{"compound": "manganese iron phosphide MnFeP2", "space_group": "Pmn21", "method": "DFT (PBEsol)", "lattice constant a [Å]": 2.949, "lattice constant b [Å]": 5.181, "lattice constant c [Å]": 5.779, "density [g/cm³]": 6.497, "mean distance to the nearest neighbour [Å]": 2.222, "shortest distance from Mn to its first shell of neighbours [Å]": 2.221}
{"compound": "lithium palladium oxide Li2PdO2", "space_group": "Immm", "system": "+1% biaxial strain in the (100) plane", "method": "B3LYP+D3(BJ)", "theoretical smallest direct gap [eV]": 3.960}
{"compound": "manganese cobalt gallium silicide Mn3Co6Ga2Si", "space_group": "I4/mmm", "method": "MACE-MPA-0 (machine-learned potential)", "elastic constant C44 [GPa]": 148.6, "Poisson's ratio (Hill average)": 0.274, "longitudinal speed of sound in a polycrystal [km/s]": 6.119, "transverse speed of sound in a polycrystal [km/s]": 3.414, "elastic Debye temperature [K]": 500.5}
{"compound": "V2AlC MAX phase", "space_group": "P63/mmc", "method": "DFT-LDA", "density of states within about 0.2 eV of the Fermi level [states/eV per atom]": 0.534}
{"compound": "Zn2AsBr", "space_group": "P3m1", "method": "DFT-LDA", "bulk modulus [GPa]": 43}
{"compound": "GeSiO4", "space_group": "P21", "system": "+1% biaxial strain in the (001) plane", "method": "DFT-LDA", "volume [Å³ per atom]": 14.1}
{"compound": "calcium hafnium hydride CaHfH6", "space_group": "C2/m", "method": "DFT-LDA", "lattice constant a [Å]": 6.419, "lattice constant b [Å]": 3.235, "lattice constant c [Å]": 6.410, "density [g/cm³]": 6.285, "mean distance to the nearest neighbour [Å]": 1.968, "β of the conventional cell [°]": 116.9}
{"compound": "yttrium cobalt boride YCo3B2", "space_group": "P6/mmm", "system": "+3% biaxial strain in the (0001) plane, other dimensions held", "method": "PET-OMat-S (machine-learned potential)", "energy relative to the unstrained cell [meV/atom]": 23.74, "mean in-plane stress, positive in tension [GPa]": 10.89}
{"compound": "erbium cobalt copper boride ErCoCuB2", "space_group": "I-4m2", "method": "DFT (PBEsol)", "lattice constant a [Å]": 3.536, "lattice constant c [Å]": 8.779, "density [g/cm³]": 9.419, "mean distance to the nearest neighbour [Å]": 2.160}
{"compound": "tin germanide Sn5Ge3", "space_group": "Cm", "method": "rSCAN", "density of states within about 0.2 eV of the Fermi level [states/eV per atom]": 0.049}
{"compound": "MgFeO2", "space_group": "Pmmm", "method": "r2SCAN meta-GGA", "largest spin moment on one atom [μB]": 3.521}
{"compound": "silver aluminum antimonide Ag6AlSb", "space_group": "Pmm2", "method": "DFT (PBEsol)", "volume [Å³ per atom]": 17.5}
{"compound": "full-Heusler Co2MnGa", "method": "DFT (PBEsol)", "remark": "without LO-TO splitting", "top optical phonon [cm⁻¹]": 270, "experiment": "Co2MnGa (Fm-3m): highest zone-centre phonon 260 cm⁻¹ (film, room-temperature infrared reflectance and transmittance)"}
{"compound": "Ba3Sn2O7", "space_group": "I4/mmm", "method": "MACE-MPA-0+D3(BJ) (machine-learned potential)", "volume [Å³ per atom]": 15.7}
{"compound": "ZrSSe", "space_group": "P3m1", "method": "rev-vdW-DF2", "shear modulus (Hill average) [GPa]": 24.80, "Young's modulus (Hill average) [GPa]": 60.76, "elastic constant C11 [GPa]": 124.1, "elastic constant C12 [GPa]": 26.40, "elastic constant C13 [GPa]": 10.18}
{"compound": "La2TiGaO6", "space_group": "P4/mmm", "system": "at 5 GPa", "method": "DFT (PBEsol)", "density of states at the Fermi level [states/eV per atom]": 0.350, "largest spin moment on one atom [μB]": 0.310}